Computed values

* As2 H4 Mn3 O8 (P-3): r2SCAN+U+rVV10 shear modulus 20 GPa, Young's modulus (Y) 51 GPa
* rhenium bromide ReBr3 (P2_1/m): r2SCAN+rVV10 computed band gap 1.1 eV
* cesium lutetium hydride Cs3LuH6 (P2_1/c), (11-1) facet: HSE06, as a correction to r2SCAN (remark: about 1.1 eV more on a face of like energy) electron affinity (EA) from the HSE06 hybrid functional 0.36 eV, HSE06 ionization potential of the most stable surface 4.20 eV
* TmAuS2 (Pnma): HSE06 (remark: 4f levels left out) computed min. direct gap 3.00 eV
* strontium oxide Sr32O31 (P2/m): r2SCAN shear modulus 53 GPa, Young's modulus (Y) 133 GPa
* iron ruthenium aluminum silicide Fe2RuAl2Si3 (P-1): r2SCAN magnetic moment 0.0 μB per atom
* titanium tantalum oxide Ti2TaO3 (P4/mmm): r2SCAN atomic volume 12 Å3/atom
* Be2 Se1 Te1 (P4_12_12): r2SCAN+rVV10 magnetic moment 0.0 μB per atom
* silver zirconium oxide Ag3ZrO6 (R-3): r2SCAN ΔE_f -1.0 eV per atom
* N9 P1 Ra1 Si5 (Cc): r2SCAN atomic volume 12 Å3/atom
* SrLaO2(O2) (Cm), (201) surface: r2SCAN surface energy per unit area 0.6 J/m2
* Ca6La5InGa18O6S36 (P1): HSE06 computed band gap 2.7 eV
* indium gallium sulfide InGaS3 (P3c1): r2SCAN+rVV10 computed band gap 1.5 eV [experimental value: InGaS3 (P61): band gap = 2.73 eV (imaging spectroscopic ellipsometry)]
* As2 Ga1 Na1 Sr3 Te2 (P2_1/c): r2SCANh ΔE_f -1.4 eV per atom
* praseodymium indium arsenide Pr13In4As10 (Immm): r2SCAN+rVV10 atomic volume 29 Å3/atom
* Co2TaGa (Fm-3m), (110) surface: r2SCAN surface energy per unit area 2.6 J/m2